DFT results

formula	space group	expt.	theory	remark	result
C19H16ClRh	C2	-	r²SCAN+rVV10 shifted to the HSE06 gap	-	n (E ∥ a, λ = 589 nm) 1.89; nb(589 nm) 1.97; RI (λ = 589 nm, ⊥ ab plane) 2.11
Ba-Ca-Ag compound Ba₂CaAg₆	P6/mmm	-	r2SCAN	-	elastic constant C11 76.7 GPa; elastic constant C12 45.4 GPa; elastic constant C13 25.7 GPa; elastic constant C33 37.6 GPa; elastic constant C44 16.5 GPa
Y-Mg-Co compound Y₁₁Mg₉Co₄	Cmmm	-	r2SCAN	-	total magnetic moment per atom 0.0 μB per atom
C₅H₅F₃N₂O₃	P2₁/c	-	r²SCAN+rVV10	-	N 2p electron count per atom (filled states) 3.8; centre of gravity of the occupied N 2p states with respect to the top of the valence band -5.97 eV; F 2p electron count per atom (filled states) 5.2; centre of gravity of the occupied F 2p states with respect to the top of the valence band -5.84 eV
RbH₂SI	Pmma	-	r²SCAN+rVV10 shifted to the HSE06 gap	-	n (E ∥ a, λ = 589 nm) 1.65; nb(589 nm) 1.76; refractive index for 589 nm light polarised parallel to the c-axis 1.75
C₁₇H₁₄O₃	Cmc2₁	-	r²SCAN+rVV10	-	elastic constant C11 34.4 GPa; elastic constant C12 6.5 GPa; elastic constant C13 2.4 GPa; elastic constant C22 20.6 GPa; elastic constant C23 11.5 GPa; elastic constant C33 17.0 GPa
K3PmSb2Te6	C2/m	-	r²SCAN+rVV10	4f levels left out	formation energy relative to the convex hull 6 meV per atom; theoretical density 4.94 g/cc; spin-orbit-corrected formation energy per atom -0.947 eV/atom
Mg-Au-Zn compound MgAuZn	Cmcm	-	r2SCAN	-	CIELAB lightness L* 88; a* coordinate in CIELAB color space -4; b* 5; colour coordinate C* (CIELAB) 7
francium phosphide Fr₂P₃	Fmmm	-	r²SCAN+SOC	-	energy separation of the spin-split valence bands 0.00 meV; valence-band linear Rashba/Dresselhaus spin-splitting coefficient 0.00 eV Å; spin-orbit-induced spin splitting in the conduction band 0.00 meV; k-linear conduction-band spin-splitting coefficient 0.00 eV Å
CoZn7	Fm-3m	-	r2SCAN	-	unscreened plasma frequency 6.07 eV; vF,rms 6.90 ×10⁵ m/s; figure of merit ρ0λ 11.4 ×10⁻¹⁶ Ω m²; current spin polarisation P 48 %
Sr2MgHfS5	Cmc21	-	r2SCAN	-	electron effective mass along a 0.23 m₀; electron mass parallel to the c-axis 1.3 m₀; me*[010] 4.8 m₀
titanium tin antimonide Ti₆Sn₂Sb	P6̄2m	-	r2SCAN	-	worst-axis ρ0λ 78.6 ×10⁻¹⁶ Ω m²
manganese niobium vanadium oxide Mn₂Nb₃VO₁₂	Pc	-	r²SCAN+U shifted to the HSE06 gap	-	refractive index in the long-wavelength limit 2.39; optical dielectric constant 5.72; n(589 nm) 2.61; Δn(λ → ∞) 0.158; birefringence (λ = 589 nm) 0.227; direct absorption edge (α = 1 μm⁻¹) 2.31 eV
C9H6DyN3O7	P-1	-	r²SCAN+rVV10	-	bulk modulus K 32 GPa
lithium cerium yttrium sulfide LiCeYS₄	Imma	-	r²SCAN+rVV10	-	m*h,a 0.48 m₀; mh* along b 40 m₀; c-axis hole mass mh,c 49 m₀
Cr-Co-Ni compound CrCo₂Ni	R3̄m	-	r2SCAN	-	DOS(EF) 0.85 per eV per atom
BGGS (BaGa₂GeS₆)	P1	-	r2SCAN	-	elastic constant C44 21.1 GPa; elastic constant C55 11.4 GPa; elastic constant C66 18.0 GPa; elastic constant C14 4.6 GPa; elastic constant C15 -0.6 GPa; elastic constant C16 5.6 GPa
Ti-Ir-Au compound Ti₂IrAu	P4/mmm	-	r2SCAN	-	interband ε2 averaged over 800–2500 nm 40
Mg-Zn-Ga compound Mg₂Zn₃Ga	Cm	-	r2SCAN	-	elastic shear modulus 31.6 GPa; tensile modulus 81.8 GPa; transverse contraction ratio 0.30; theoretical density 5.08 g/cc; bulk modulus 65.3 GPa; A^U 1.2
Sr2Pt3CuSi4	P-4m2	-	r2SCAN	-	absorption cross section per unit volume of a small sphere in water from 400 to 700 nm 30 μm²/μm³; absorption cross section per unit volume of a small sphere in water from 700 to 1350 nm 5.2 μm²/μm³
MgIrAs	P-62m	-	r2SCAN	-	Ir 5d electron count per atom (filled states) 8.2; iridium 5d band centre (filled states only, Fermi level at zero) -3.27 eV; As 4s electron count per atom (filled states) 1.7; arsenic 4s band centre (filled states only, Fermi level at zero) -12.63 eV; As 4p electron count per atom (filled states) 4.1; arsenic 4p band centre (filled states only, Fermi level at zero) -4.88 eV
PtGa	P63/mmc	-	r2SCAN	-	absorption cross section per unit volume of a small sphere in water from 400 to 700 nm 15 μm²/μm³; absorption cross section per unit volume of a small sphere in water from 700 to 1350 nm 7.8 μm²/μm³
strontium cobaltate (SrCoO₃)	Pna2₁	SrCoO3 (Pm-3m): volume = 11.23 Å³/atom (diffraction)	r²SCAN+U	-	volume 12 A^3/atom
nickel aluminum germanide Ni₅Al₃Ge₂	Cmcm	-	r2SCAN	-	partial DOS of Ni 3d states at EF per eV and Ni atom 0.41; partial DOS of Al 3p states at EF per eV and Al atom 0.19; partial DOS of Ge 4s states at EF per eV and Ge atom 0.029; partial DOS of Ge 4p states at EF per eV and Ge atom 0.22